At the BEEF-vdW level, Sr2Ni3O5 in Immm shows a magnetic moment of 0.3 μB/atom.

At the rev-vdW-DF2 level, GaBNSb in P3m1 (at 1.5 GPa) shows a volume of 15 Å³/atom.

According to vdW-DF2, cubic Sr3CaO in Pm-3m has a formation energy of -1.1 eV/atom.

According to r2SCAN+D3(BJ), triclinic C7H7BrN2O in P-1 has a formation energy of -0.3 eV/atom.

According to PBEsol+DMFT, tetragonal Mg7MnO8 in P4/mmm has a largest lasting moment of a d shell in the paramagnet of 4.816 μB and a largest instantaneous moment of a d shell of 4.834 μB.

At the PBEsol level, rhombohedral Sc5P4Sb in R-3m shows a volume of 19 Å³/atom.

At the HSE03 level, tetragonal Ti2Rh2Co2ZnAl in P4mm shows a theoretical band gap of 0.0 eV.

At the MACE-MPA-0 (machine-learned potential) level, tetragonal CrPt6P in P4/mmm shows a shear modulus (Hill average) of 55.39 GPa, a Young's modulus (Hill average) of 153.1 GPa, an elastic constant C11 of 281.8 GPa, an elastic constant C12 of 190.2 GPa, an elastic constant C13 of 182.1 GPa and an elastic constant C33 of 268.3 GPa.

At the r2SCAN level, rhombohedral NbMoSi3C5 in R3m shows a formation energy of 0.0 eV/atom.

According to PBEsol, tetragonal WRu2Ni3Al4 in P4mm (+2% [110] uniaxial strain) has a volume of 13 Å³/atom.

According to LAK, orthorhombic aluminum tetraoxycarbide in Cmc21 (sheared by +2.25% between the [010] and [100] axes) has an onset of strong absorption (10 per μm) of 5.808 eV, a reflectance at 589 nm of 7.867 %, a refractive index at 589 nm of 1.780, an extinction coefficient at 589 nm of 0.000, a refractive index at 193 nm of 2.221 and an extinction coefficient at 193 nm of 0.300. Experiment gives unstrained Al4CO4 (orthorhombic) a refractive index of 1.985 (at 589 nm, least principal value).

According to PBEsol, FeNi2Te4 in C2/m (+1% biaxial strain in the (100) plane) has a magnetic moment of 0.1 μB/atom.

According to HSE06, monoclinic Ga2In3N5 in C2/m has a theoretical band gap of 1.6 eV.

According to PBEsol, orthorhombic Na2CdBr4 in Cmmm has a theoretical band gap of 3.1 eV.

According to LDA, A15 Ti3Ir in Pm-3n (-1% uniaxial strain along [001]) has a volume of 15 Å³/atom. Measurements on unstrained Ti3Ir (Pm-3n) find a volume of 15.64 Å³/atom (diffraction).

At the PBEsol level, Pb2HfSnO6 in P4/mmm shows a volume of 14 Å³/atom.

According to PBEsol, monoclinic Fe2Co5Ni5 in C2/m ((010) plane strained biaxially by -1%) has a magnetic moment of 1.4 μB/atom.

At the LDA level, HgZnSSe in R3m (remark: doubtful: it includes the strain energy of another functional's geometry) shows a formation energy of -0.5 eV/atom.

According to PET-OMat-S+D3(BJ) (machine-learned potential), orthorhombic C2H6Br5SeTa in Cmc21 (at 4 GPa) (remark: without LO-TO splitting) has a highest zone-center phonon of 3133 cm-1.

According to PET-OMat-S (machine-learned potential), triclinic Ca2Sb3AsP2 in P1 has a shear modulus (Hill average) of 17.84 GPa, a Young's modulus (Hill average) of 46.26 GPa, a Poisson's ratio (Hill average) of 0.296, a longitudinal speed of sound in a polycrystal of 3.711 km/s, a transverse speed of sound in a polycrystal of 1.996 km/s and an elastic Debye temperature of 221.2 K.

According to TASK, tetragonal BeZn4Se5 in I-4 has a hole mass (harmonic mean over directions) of 0.360 m_e.

At the LDA level, orthorhombic PtCo2GeSi2 in Amm2 (remark: doubtful: it includes the strain energy of another functional's geometry) shows a formation energy of -0.4 eV/atom.

According to LDA, orthorhombic WIrO4 in Cmmm ((100) plane strained biaxially by -0.5%) has a volume of 11 Å³/atom.

According to TASK, cinnabar-type mercuric selenide in P3221 (sheared by +1.2% between the [11-20] and [1-100] axes) has a hole mass (harmonic mean over directions) of 1.131 m_e and a median energy of the optical transitions of 4.366 eV. As measured, unstrained HgSe (zinc blende, F-43m) has a hole mass of 0.78 m_e (single value).